Computed values

HSE06@PBE gives cubic CsGeCl₃ (Pm3̄m) a calculated smallest direct gap of 1.699 eV. CHGNet 0.3.0 (machine-learned potential) predicts that HfNb4N5 (Immm) (at 15 GPa) has a volume of 10.6 Å³/atom. Measurements on Ta2O5 (phase not stated) find a band gap of 3.9 eV. DFT-HSE06 gives Ta₂O₅ (Cmmm) a calculated band gap of 3.58 eV. As measured, SiO2 (C2221) has a volume of 15.08 Å³/atom (diffraction). PET-OMAD-S (machine-learned potential) gives orthorhombic tridymite (SiO₂) (C222₁) a volume of 15.4 Å³/atom.